DFT results

SrRh4Bi12 in Im-3 by r2SCAN+rVV10 => density of states at the Fermi energy 0.45 per eV per atom
orthorhombic Bi3O4Br in Pnna, no. 52 by DFT-r2SCAN => cell volume per atom 19.9 Å3/atom; vs measured: volume 19.23 Å³/atom (diffraction)
tetragonal Ag5InF8 in I-4, no. 82 by r2SCAN shifted to the HSE06 gap => refractive index extrapolated to infinite wavelength 1.83, electronic part of the relative permittivity (ε_el) 3.36, index of refraction at 589 nm 1.90, optical birefringence (λ → ∞) 0.003, birefringence Δn at 589 nm 0.022, absorption threshold for vertical transitions at α = 1 μm⁻¹ 2.61 eV
triclinic Ti3NbIr in P-1, no. 2 by DFT-r2SCAN => heat of formation -0.43 eV/atom
Zn4(P2S6)3 in C2/m by r2SCAN+rVV10 => band gap pressure coefficient -69.5 meV/GPa, calculated band-gap deformation potential dE_g/d ln V 1.25 eV, calculated logarithmic volume derivative of the minimum direct bandgap 1.13 eV, hydrostatic bulk modulus 17.9 GPa
GdPt2Sn in P63/mmc by DFT-r2SCAN => relative change in magnetic moment per unit volumetric strain, (dM/M)/(dV/V) 0.03, hydrostatic bulk modulus 135 GPa
KNaCa2Br6 in R3 by r2SCAN+rVV10 => calculated smallest valence-to-conduction band separation at the same k-point 5.24 eV
monoclinic AsIO5 in Cc, no. 9 by DFT-r2SCAN => I quadrupolar coupling constant C_Q (absolute value) 1304 MHz, highest I NQR frequency 390 MHz
monoclinic Tl2Te2O5 in P2_1/c, no. 14 by r2SCAN+rVV10 => stiffness coefficient c46 -1.6 GPa
tetragonal Pd15GaBi4 in P4/mmm, no. 123 by DFT-r2SCAN => (ρλ)_max (worst transport axis) 33.2 ×10⁻¹⁶ Ω m²
ScCoBC in P4/nmm by DFT-r2SCAN => V_zz at the C nucleus -2.11 ×10²¹ V/m², EFG asymmetry parameter η at the C site 0.00
tetragonal Ba2CuIrO6 in I4/mmm, no. 139 by DFT-r2SCAN => distance to the convex hull 14 meV per atom, atomization energy per atom 5.01 eV/atom, density ρ 7.83 g/cm3, formation energy with SOC -1.802 eV/atom
tetragonal TaRh4Zn3 in P4/mmm, no. 123 by DFT-r2SCAN => DOS at the Fermi level (SOC included) 0.20 per eV per atom, SOC-corrected cohesive energy 4.76 eV/atom
SrCd2Br6·8H2O in P21212 by r2SCAN+rVV10 => distance to the convex hull 0.0 meV per atom, atomization energy per atom 3.44 eV/atom, density ρ 3.59 g/cm3
inverse Heusler Fe2CrGa by DFT-r2SCAN => interband contribution to ε_2 at 0.5 eV 35, interband contribution to ε_2 at 0.75 eV 20, interband contribution to ε_2 at 1 eV 11, interband contribution to ε_2 at 1.25 eV 30, interband contribution to ε_2 at 1.5 eV 32, interband contribution to ε_2 at 2 eV 20
CaPd2Ag4 in I4/mmm by DFT-r2SCAN => CIELAB lightness 80, CIELAB a* (+ red, − green) 3, CIE 1976 b* coordinate 8, CIELAB chroma 9
orthorhombic PdAu14Sn in Amm2, no. 38 by DFT-r2SCAN => Sn 5p electron count per atom (filled states) 2.8, Sn 5p-band center vs. E_F (occupied states) -4.46 eV
orthorhombic PbO2 in Pnma, no. 62 by DFT-r2SCAN => reflectance at 450 nm 23 %, reflectance at 550 nm 22 %, reflectance at 633 nm 22 %, reflectance at 650 nm 23 %
rhombohedral Co2Fe3Ti(PO4)6 in R3, no. 146 by r2SCAN+U => Co 3d electron count per atom (filled states) 7.0, cobalt 3d band centre (filled states only, valence band top at zero) -3.57 eV, Fe 3d electron count per atom (filled states) 5.6, iron 3d band centre (filled states only, valence band top at zero) -5.60 eV, Ti 3d electron count per atom (filled states) 1.9, titanium 3d band centre (filled states only, valence band top at zero) -4.13 eV
orthorhombic Pd3GaSn2 in Cmcm, no. 63 by DFT-r2SCAN => Re ε_r at 633 nm wavelength -10, absorptive part ε_2 of the complex permittivity for 633 nm light 12
trigonal LaMgIr2Ge2 in P-3m1, no. 164 by DFT-r2SCAN => bulk elastic modulus 126 GPa
triclinic C13H11ClO4 in P-1, no. 2 by r2SCAN+rVV10 => cell volume per atom 9.7 Å3/atom
Hf2Cu2Al in P4/mbm by DFT-r2SCAN => cell volume per atom 16.6 Å3/atom
Cs2PtC2 in P-3m1 by DFT-r2SCAN => stiffness coefficient c11 36.6 GPa, stiffness coefficient c12 19.5 GPa, stiffness coefficient c13 9.2 GPa, stiffness coefficient c33 283 GPa, stiffness coefficient c44 4.7 GPa, stiffness coefficient c14 -2.5 GPa